DFT results

r²SCAN gives AlN (space group F-43m) (+4.5% shear strain between [110] and [001]) a harmonic mean of the directional hole effective masses of 0.710 m_e, an energy difference ΔE with respect to the unstrained lattice of 13.00 meV/atom and a shear component of the stress tensor of 8.928 GPa. PBEsol gives CrCs2ClBr5 (space group No. 107) (ferromagnetically ordered) an a of 7.235 angstrom, a unit-cell parameter c of 10.85 angstrom, a density of 4.402 g/cm^3 and a mean NN distance of 2.680 angstrom. r2SCAN+rVV10 gives TiSn2S2Se4 (space group No. 164) a theoretical band-gap energy of 0.3 eV. HISS predicts that TaAs (space group I41md) (+2% uniaxial strain along [100], other dimensions held) has a theoretical band-gap energy of 0.0 eV. PBEsol predicts that an atomically thin sheet of indium monoselenide (InSe) (uniaxial strain of +0.8% parallel to the shortest primitive vector) has an effective mass of electrons of 0.17 m_e. rev-vdW-DF2 gives Sn3S4Te2 (space group No. 156) a heat of formation of -0.3 eV/atom. SCAN+rVV10 predicts that fluorite calcium fluoride (under biaxial strain of +1.5% in the (110) plane) has a V/N of 14 Å3/atom. In experiments on unstrained CaF2 (Fm-3m), the volume is 13.59 Å³/atom (298 K, diffraction). r²SCAN predicts that Hg2Zn2SSe3 (space group No. 113) has a V/N of 25 Å3/atom. PBEsol gives monoclinic strontium aluminate (ε_biax = -1.5% in the (010) plane, all other strains zero) an optical absorption threshold at 10 per micron of 5.753 eV, a 589 nm reflectivity of 7.805 %, an optical constant n at 589 nm of 1.775, an extinction coefficient at 589 nm of 0.000, an optical constant n at 193 nm of 2.184 and an extinction coefficient at 193 nm of 0.242. Experiment gives unstrained SrAl2O4 (P21) a refractive index of 1.663 (at 589 nm, greatest principal value). HSE06 gives barium hexafluorostannate (BaSnF6) (space group No. 225) (ε_biax = +1.6% in the (111) plane, all other strains zero) a mean NN distance of 2.063 angstrom, a minimum first-shell coordination distance d_min of Sn of 1.983 angstrom and a longest Sn–X distance (X = first-shell neighbor) of 1.983 angstrom. PBEsol predicts that tantalum hemicarbide (Ta2C) (space group No. 140) has a V/N of 13 Å3/atom. In the lab, Ta2C (P-3m1) shows a volume of 13.77 Å³/atom (293 K, diffraction). PBEsol predicts that Ta5WCr4 (space group P4/mmm) has a lowest ω_opt(Γ) (< 0 if imaginary) of 37.85 cm^-1.